LiBe2(BO3)F2 in P321 was studied in r²SCAN, where its computed Eg equals 6.07 eV. Tl2ThF6 in P-62m was studied in r2SCAN+rVV10, where its computed Eg equals 4.04 eV. Within HSE, LiHCO3 in Cc is found to have a computed Eg of 7.41 eV. Within HSE, SrCrHO2 in P4/mmm is found to have a computed Eg of 2.69 eV. Within HSE, Y2SnICl in P2/m is found to have a computed Eg of 0.19 eV. Within r²SCAN, LiCH3 in I-43m is found to have a computed Eg of 3.89 eV. Ba2MnSb2 in Ibam was studied in r2SCAN+rVV10, where its computed Eg equals 0.86 eV. Within r²SCAN, Ti3Mn3BP2 in P-62m is found to have a computed Eg of 0.00 eV. LiAlSe2 in I-42d was studied in DD-r2SCANH with spin-orbit coupling, where its computed Eg equals 4.67 eV. When LiAlSe2 (Pna21) is measured, the band gap is 3.6 eV (powder, optical band gap). Within GW (G₀W₀@HSE06), Rb2Ba2O3 in C2/m is found to have a computed Eg of 2.90 eV. Within HSE, K2CN2 in C2/m is found to have a computed Eg of 4.74 eV. Cs3AuC4 in Pmmm was studied in HSE, where its computed Eg equals 3.13 eV. Within HSEsol, Rb2CuP3S9 in P1 is found to have a computed Eg of 3.34 eV. chalcopyrite CuAlS2 was studied in DD-RSH-CAM with spin-orbit coupling, where its computed Eg equals 3.97 eV. As measured, CuAlS2 (I-42d) has a band gap of 3.5 eV (chalcopyrite). Ra3Cd2O3S2 in R3m was studied in HSE, where its computed Eg equals 2.60 eV. Cs2SrMgH6 in Fm-3m was studied in HSE, where its computed Eg equals 4.05 eV. Al3BC2 in P-3m1 was studied in HSE, where its computed Eg equals 0.93 eV. Cs2KLaCl6 in Fm-3m was studied in r2SCAN0, where its computed Eg equals 7.45 eV. Within r2SCANh, LaTiO3Br in C2/m is found to have a computed Eg of 4.36 eV. RbPaF6 in P-31c was studied in HSE, where its computed Eg equals 6.90 eV. Within HSE, CsLuS2 in P63/mmc is found to have a computed Eg of 3.04 eV. Within GGA-PBE, LiSr2Fe2N3 in C2/c is found to have a computed Eg of 0.10 eV. Within an optimally tuned hybrid with spin-orbit coupling, GeSi2O6 in I-42d is found to have a computed Eg of 9.39 eV. Within HSE, CsNa2BP2 in I4/mmm is found to have a computed Eg of 2.69 eV. Pb2InBr4Cl in I4/mcm was studied in HSE, where its computed Eg equals 3.16 eV. Within HSE, cubic double perovskite Cs2AgInI6 is found to have a computed Eg of 0.17 eV. Within HSE, LaSb3Se6 in Pmc21 is found to have a computed Eg of 1.36 eV. layered perovskite LiLaNb2O7 in I-4m2 was studied in HSE, where its computed Eg equals 3.06 eV. Within r²SCAN, Sr3Fe3O8 in Pmmm is found to have a computed Eg of 0.00 eV. Ta in Im-3m was studied in GGA-PBE, where its computed Eg equals 0.00 eV. In experiments on it, the band gap is 0 eV (a metal, no gap). Within HSE, KScV3O5 in Pm is found to have a computed Eg of 2.34 eV. Within GGA-PBE, NdPtGe in I41md (remark: 4f levels left out) is found to have a computed Eg of 0.00 eV.